r2SCAN+rVV10 gives Mn at the vanadium position (Mn_V) (site 1 of 3) in V3BaO8 [P2_1/m] (1 out of 12) a total magnetic moment per cell of 6 Bohr magnetons and a largest local magnetic moment (spin contribution) of 2.474 Bohr magnetons.
MACE-MPA-0 (machine-learned potential) predicts that Si at the B position (Si_B) (site 4 of 5) in In2B5N7 [Cm] (1 out of 15) has a substitution energy E_sub of -0.10 eV.
rVV10 gives a sheet of NbSe5 [Cmcm] (1 layer) a formation energy per atom of -0.29 eV/atom.
HSE12s predicts that the (11-20) face of NiCoMo2Si2 [R3m] (slab thickness = 7.7 Å) has a calculated band gap of 0.00 eV.
r²SCAN gives the (110) surface of Nb4VIr5 [P4/mmm] (4.0 Å film) (remark: doubtful) an electronic density of states near the Fermi level (within about 0.2 eV) of 1.091 states/eV per atom.
HSE06 predicts that the neutral S self-interstitial (S_i) in AlGd3MgS7 [P6_3] (supercell size: 24 atoms) has a calculated widest gap in the density of states around E_F of 2.545 eV, a calculated gap between the highest occupied and lowest unoccupied levels of 2.545 eV, a total magnetic moment per cell of 42 Bohr magnetons and a largest local magnetic moment (spin contribution) of 7.017 Bohr magnetons.
r²SCAN predicts that a slab model of the (10-10) surface of InPdTi (thickness ≈ 8 Å, Ga substituted for the outermost In) has an E_vac − E_F of 4.83 eV.
optB86b-vdW gives a neutral Os interstitial in YOs2Si2 [I4/mmm] (25-atom cell) an electronic density of states near the Fermi level (within about 0.4 eV) of 0.530 states/eV per atom.
evGW0@r2SCAN predicts that 2H-NiBaO3 has a calculated widest gap in the density of states around E_F of 3.391 eV and a calculated gap between the highest occupied and lowest unoccupied levels of 3.391 eV.
r2SCAN+D3(BJ)-ATM gives a neutral Te vacancy defect (Vac_Te) (site 6 of 9) in Bi3Sc2SbTe9 [P1] (30-atom cell, chemical potentials of the pure elements) a formation enthalpy of 2.13 eV.
HSE06 predicts that the (100) face of Al6P5Sb [C2] (slab thickness = 11.8 Å) has an E_vac − E_VBM of 5.75 eV.
r²SCAN gives Zr2N [P-3m1] a cell parameter a of 3.290 Å, a mass density of 6.621 g/cm^3, an average nearest-neighbour interatomic distance of 2.280 Å and an average distance from Zr to its 3 nearest neighbors of 2.280 Å.
HSE06 predicts that the (110) face of ordered TiIn0.8Al0.2 [P4/mmm] (slab thickness = 8.3 Å) has an E_vac − E_F of 4.17 eV.
HSE06 gives Hf3Si2 [P4/mbm] an electronic density of states near the Fermi level (within about 0.4 eV) of 0.501 states/eV per atom.
PBEsol predicts that Fe at the Rh position (Fe_Rh) in RhZrP [Pnma] (1 out of 8) has an electronic density of states near the Fermi level (within about 0.4 eV) of 0.377 states/eV per atom.
r²SCAN gives the (100) face of CoTiGeSi [Pmn2_1] (slab thickness = 5.7 Å) an electronic density of states near the Fermi level (within about 0.2 eV) of 0.692 states/eV per atom.
TASK gives B at the Si position (B_Si) in orthorhombic MgSiN2 [Pna2_1] (1 out of 8) a total magnetic moment per cell of 0.999 Bohr magnetons and a largest local magnetic moment (spin contribution) of 0.274 Bohr magnetons.
BEEF-vdW gives Lu at the Ba position (Lu_Ba) in ZnBaP2O7 [P-1] (1 out of 4) a total magnetic moment per cell of 1 Bohr magnetons and a largest local magnetic moment (spin contribution) of 0.184 Bohr magnetons.
PBEsol predicts that the (001) face of Zn3ScMg [Cmcm] (slab thickness = 4.3 Å) has an E_vac − E_F of 4.07 eV.
optB86b-vdW predicts that the (010) face of CrMo [Cmmm] (slab thickness = 6.4 Å) has a net spin moment of 0.21 Bohr magnetons per atom.
PBEsol predicts that the (11-20) surface of CsRbAuCl [R3m] (14.4 Å film) has an E_vac − E_CBM of 1.93 eV.
r²SCAN predicts that the (11-20) face of NiCo4Fe [P3m1] (slab thickness = 4.9 Å) (remark: doubtful: the cells may differ in a second way, such as a distortion that only some of them made, so their differences needn't come from the stated change) has a surface energy of 2.39 J/m^2.
rMS-RPBEl predicts that In2CdCu2Se5 [P1] has a calculated gap between the highest occupied and lowest unoccupied levels of 0.000 eV.
PET-OMat-S (machine-learned potential) gives Hg at the Ga position (Hg_Ga) in Ga2Te5 [I4/m] (1 out of 16) a substitution energy E_sub of 0.86 eV.
r²SCAN predicts that O at the B position (O_B) in Pt3B [P6_322] (1 out of 6) (remark: doubtful) has a substitution energy E_sub of 2.36 eV.
PBEsol predicts that Ni at the Pd position (Ni_Pd) (5-fold site) in ZnPd3Y2Si4 [P-4m2] (1 out of 12) has an electronic density of states near the Fermi level (within about 0.4 eV) of 0.332 states/eV per atom.
PET-OMat-S (machine-learned potential) predicts that Zr at the W position (Zr_W) in WTaGeSi3 [P4mm] (1 out of 4) has a substitution energy E_sub of -0.38 eV.
r²SCAN gives Sn at the Al position (Sn_Al) (site 1 of 3) in Al8CoHf2 [Cmmm] (1 out of 24) a cell parameter a of 5.785 Å, a b-axis lattice constant of 5.795 Å, a lattice parameter c of 10.73 Å, an average bond length at the dopant site (12 nearest neighbors) of 2.942 Å and a ΔV_atom/V_atom of 1.476 %.
In the lab, CoPt (P4/mmm) shows a volume of 13.34 Å³/atom (diffraction). EAM (force field) predicts that CoPt [P21/m] has a volume per atom of 12.7 Å³/atom.
HSE06 predicts that the (100) face of AuKCl2 [C2/m] (slab thickness = 12.2 Å) has a calculated band gap of 4.94 eV.
PBEsol predicts that the (110) face of AuLa5 [P4/mmm] (slab thickness = 10.5 Å) has a surface energy of 0.83 J/m^2.
PBEsol gives the (100) surface of Mg2PtPd3 [Cmmm] (4.0 Å film) (remark: doubtful) an electronic density of states near the Fermi level (within about 0.2 eV) of 0.694 states/eV per atom.